Computed values

## Ti4SeS7, sheet, +1.5% uniaxial strain along a shortest lattice vector, other dimensions held
DFT (LDA) results
remark: doubtful: the cells may differ in a second way, such as a distortion that only some of them made, so their differences needn't come from the stated change
theoretical band gap: 0.00 eV

## orthorhombic magnesium silicon nitride
HSE06@PBE results
theoretical band gap: 5.35 eV
experimental value: band gap = 5.6 eV (wurtzite-type superstructure, orthorhombic, powder, X-ray absorption and emission spectroscopy)

## Ga4SrBa (space group Pmmm), using the BaCaGa4 cell parameters
DFT-PBE results
theoretical band gap: 0.00 eV

## sinoite (disilicon dinitride oxide), +2% biaxial strain parallel to (100)
PBE0@PBE results
theoretical band gap: 7.04 eV

## cubic cesium lead trifluoride (space group Pm-3m), +1% strain along [111], no Poisson relaxation
DFT-PBE results
theoretical band gap: 2.90 eV

## Al2LuYO6 (space group I-42m)
HSE06@PBE results
theoretical band gap: 5.65 eV

## Fe2LaBaO6 (space group Fm-3m), uniaxial [111] strain of -1%
WC results
theoretical band gap: 0.00 eV

## HZO (HfZrO4) (space group P-4m2)
HSEsol results
theoretical band gap: 5.84 eV

## ScGeBi3Se7 (space group P3m1), +5.4% shear strain between [0001] and [11-20]
HSEsol results
theoretical band gap: 1.03 eV

## Os2In2O7 (space group Fd-3m), using the Bi2Os2O7 cell parameters
DFT-r2SCAN results
theoretical band gap: 0.00 eV

## zirconium(IV) sulfide (ZrS2), ultrathin sheet, uniaxial ε = -1.5% along the shortest lattice translation
DFT-PBE results
theoretical band gap: 1.05 eV

## SnGaTi6 (space group P-6m2)
DFT-PBEsol results
theoretical band gap: 0.00 eV

## Fe3Cr3Ge2 (space group Amm2)
DFT-PBE results
theoretical band gap: 0.00 eV

## Ta2SrNaO6 (space group Cmmm)
LAK results
theoretical band gap: 0.00 eV

## SnHg2PbO5 (space group P3m1)
r²SCAN+D3(BJ) results
theoretical band gap: 0.00 eV

## SiGe (space group Pmm2)
DFT-PBEsol results
theoretical band gap: 0.31 eV
experimental value: Si0.5Ge0.5 (alloy, amorphous): optical gap = 1.43 eV (film, hydrogenated a-Si,Ge:H, about 50 at.% Ge, magnetron sputtered, Tauc plot)